DFT results

Task: estimate the HISS result for a Pb_Sb center in half-Heusler ZrRuSb (1 of 8 replaced).
Answer: N(E) within ~0.4 eV of EF 0.861 states/eV per atom

Q: What does GGA-PBEsol give for the Rb2LiRhH6 (11-20) surface (P-3m1) (5.9 Å thick film)?
A: The calculated bandgap energy is 2.76 eV.

Task: estimate the GGA-PBEsol result for Mg substituting for Sr in Ruddlesden-Popper Sr2TiO4 (I4/mmm) (1 in 10).
Answer: unit-cell parameter a 3.871 angstrom, lattice constant c 12.37 angstrom, average nearest-neighbor distance at the 9-coordinate dopant site 2.594 angstrom and change in average atomic volume -0.944 %

Q: What does GGA-PBEsol give for a neutral V_Se center in a sheet of CaMgP2Se6 (supercell size: 30 atoms) (remark: doubtful)?
A: The ionisation energy is 6.22 eV.

Q: What does GGA-PBEsol give for a neutral In vacancy in In2TeSe (R-3m) (28-atom cell, from the pure elements)?
A: The energy of formation is 0.14 eV.

Task: estimate the GGA-PBEsol result for AgCdGaTe2Se (Cc).
Answer: alloy formation enthalpy from the Cc parent compounds AgCdGaTe3 and AgCdGaSe3 -1.930 meV per atom

Task: estimate the r²SCAN result for a Bi_Hf center (site 3 of 3) in Hf5TiN6 (P-6m2) (1 of 20 replaced).
Answer: N(E) within ~0.4 eV of EF 0.251 states/eV per atom

Q: What does BEEF-vdW give for Ge5Si2C9 (Pm) (remark: doubtful: it includes the strain energy of another functional's geometry)?
A: The formation enthalpy is 0.76 eV per atom.

When Fe3Ga (Fm-3m) is measured, the ordered moment is 1.7 μB (for Fe).
Task: estimate the HSE result for L12 Fe3Ga.
Answer: N(E) within ~0.4 eV of EF 0.537 states/eV per atom, spin polarisation of the electronic states near the Fermi level -54.00 % and maximum local spin moment 2.987 μB

Q: What does SCAN give for Be substituting for Pd (next to 2 Pd and 8 Ti) in Ti3Pd5 (P4/mmm) (10% Be)?
A: The N(E) within ~0.4 eV of EF is 0.624 states/eV per atom.

Q: What does PET-MAD-S 1.6 (machine-learned potential) give for Sn substituting for Si in Zr3GeSi (C2/m) (1 in 6)?
A: The substitution energy is 1.21 eV.

Task: estimate the optB86b-vdW result for the (110) surface of Sc2RuCo (P4/mmm) (11.1 Å film) (remark: doubtful).
Answer: N(E) within ~0.2 eV of EF 0.868 states/eV per atom